DFT results

Within PBEsol, orthorhombic Cd2PbS3 [Imm2, No. 44] is found to have a mean atomic volume of 27.6 Å^3/atom. 8H-carborundum [P63mc, No. 186] (at 5 GPa) was studied in HSE06, where its computed bandgap equals 2.68 eV. Measurements on SiC (8H, P63mc) at ambient pressure find a band gap of 2.86 eV (indirect, exciton gap). tetragonal CuNbPtRh [I-4m2, No. 119] was studied in SevenNet-0 (machine-learned potential), where its bulk modulus B equals 201 GPa. trigonal dizirconium carbide [P-3m1, No. 164] was studied in r2SCAN, where its electron-phonon resistivity at 300 K equals 25.0 μΩ·cm. Within PET-MAD-S 1.6 (machine-learned potential), tetragonal BaF8PbRa2 [P4/mmm, No. 123] is found to have a formation energy of -3.76 eV/atom. MnFe2Pb3 [Cmmm] was studied in PET-OMat-S (machine-learned potential) (remark: without LO-TO splitting), where its highest optical phonon frequency at Γ equals 209 1/cm. NiCo5 [P2/m] (on the lattice of NiCu5) was studied in r2SCAN, where its magnetization M equals 1.67 μB per atom. Within HSE06, Zr2TaC2 [C2/c] is found to have a formation energy of -0.87 eV/atom. Within optB88-vdW, MgSiO3 [C2/m] is found to have an effective mass of electrons of 0.43 m₀. tetragonal AuCuHg2 [P4/mmm, No. 123] was studied in r2SCAN, where its near-Fermi-level density of states (DOS, window half-width ≈ 0.4 eV) equals 0.283 states/eV per atom and its maximum zone-centre phonon frequency ω_max of the modelled cell equals 151.4 1/cm. Within PBEsol on HSE06 bands + SOC, trigonal CdSeTe2Zn2 [P3m1, No. 156] is found to have a one-third of the trace of the electron mobility tensor at 300 K of 660.8 cm²/Vs, a basal-plane electron mobility at 300 K of 626.3 cm²/Vs, an electron mobility parallel to c at 300 K of 730.0 cm²/Vs, a directionally averaged hole mobility at 300 K of 102.6 cm²/Vs, a μh (⊥ c, 300 K) of 148.0 cm²/Vs and a μh along c at 300 K of 11.81 cm²/Vs. Within HSE12, rhombohedral Al2Ga2N5Sc [R3m, No. 160] (+0.5% biaxial strain in the (0001) plane) (remark: without LO-TO splitting) is found to have a highest optical phonon frequency at Γ of 824 1/cm. monoclinic AsBa4Bi2SbZn2 [Cm, No. 8] was studied in r2SCAN (remark: doubtful: the gap is so narrow that the bands may be inverted), where its direction-averaged hole mass mh (harmonic mean) equals 0.168 m₀. LaInCu2O4 [P-3m1] was studied in PBEsol, where its formation energy equals -1.69 eV/atom. hexagonal C2CdSiZr4 [P-6m2, No. 187] was studied in PBEsol, where its calculated density equals 6.538 g/cc, its mean nearest-neighbour distance equals 2.458 angstrom, its lattice parameter along the a axis equals 3.294 angstrom, its c equals 14.31 angstrom and its average Cd-site bond length (12 nearest neighbors) equals 3.228 angstrom. Within vdW-DF3-opt2, MgScNO [Pmma] is found to have a computed bandgap of 1.97 eV. Within PBEsol, monoclinic NiSi4TiZr2 [Pm, No. 6] is found to have a ΘD (elastic) of 354.1 K. Within r2SCAN, trigonal CdF6NaRb [P312, No. 149] (+3% shear strain between [11-20] and [0001]) (remark: doubtful: two programs disagree under PBEsol) is found to have a shortest F nearest-neighbour distance of 2.052 angstrom. Within AM05, orthorhombic AlCuZr [Imma, No. 74] (remark: doubtful: a missing or small moment may come from starting with too little spin, or none) is found to have a magnetization M of 0.00 μB per atom. Within HSE06+D3, rhombohedral I6Li2Te [R-3, No. 148] is found to have a mean atomic volume of 35.9 Å^3/atom. Within PBEsol, MgCuAl [P-62m] (remark: without LO-TO splitting) is found to have a highest optical phonon frequency at Γ of 330 1/cm. Within PBEsol, tetragonal CsNa2NbO4 [I-42m, No. 121] is found to have a lowest zone-center optical phonon frequency (negative if imaginary) of 92.24 1/cm, a relative permittivity εr (electronic contribution, averaged over directions) of 3.021, a directionally averaged long-wavelength refractive index of 1.738 and a birefringence Δn (ne − no) of 0.015. tetragonal Al2Co3Tl [P4/mmm, No. 123] was studied in PET-OMat-S (machine-learned potential), where its isotropic shear modulus μ (Hill approximation) equals 62.89 GPa, its Hill Young's modulus EH equals 164.2 GPa, its elastic constant C11 equals 229.5 GPa, its elastic constant C12 equals 92.94 GPa, its elastic constant C13 equals 107.4 GPa and its elastic constant C33 equals 195.1 GPa. TiSn [P63/mmc] was studied in rVV10, where its formation energy equals -0.04 eV/atom. Within MACE-MPA-0 (machine-learned potential), cubic perovskite sodium metatantalate is found to have a mean atomic volume of 12.6 Å^3/atom. Experimentally, it has a volume of 12.15 Å³/atom (diffraction). tetragonal I3Li7O2 [I4/mmm, No. 139] was studied in LDA, where its computed lowest direct band-gap energy E_dir equals 4.237 eV. LuY2Cu [P4/mmm] (on the lattice of LaY2Cu) was studied in vdW-DF2, where its near-Fermi-level density of states (DOS, window half-width ≈ 0.2 eV) equals 1.553 states/eV per atom and its avg. Fermi velocity vF equals 2.356 10⁵ m/s. tetragonal Al5AsN4 [I-4m2, No. 119] was studied in PET-OMat-S (machine-learned potential), where its lowest zone-center optical phonon frequency (negative if imaginary) equals 112.5 1/cm. Within MACE-MPA-0 (machine-learned potential), Hf3TaC4 [Cmmm] is found to have a formation energy of -0.97 eV/atom. Within PBEsol, monoclinic AlBGaInP4 [Pm, No. 6] is found to have a maximum zone-centre phonon frequency ω_max of the modelled cell of 670.6 1/cm and an enthalpy of mixing ΔH_mix from the Pm end members GaAl2BP4 and GaIn2BP4 of -7.885 meV/atom. Within GFN1-xTB (tight binding), B2PAs [P-4m2] (-3.6% uniaxial strain along [100]) is found to have an elastic strain energy of 17.70 meV/atom and a stress along the uniaxial loading direction (positive for tension) of -12.97 GPa. Hg4SSeTe2 [I-42m] (+2.4% uniaxial strain along [110]) was studied in PBEsol, where its elastic strain energy equals 2.227 meV/atom and its stress along the uniaxial loading direction (positive for tension) equals 0.981 GPa.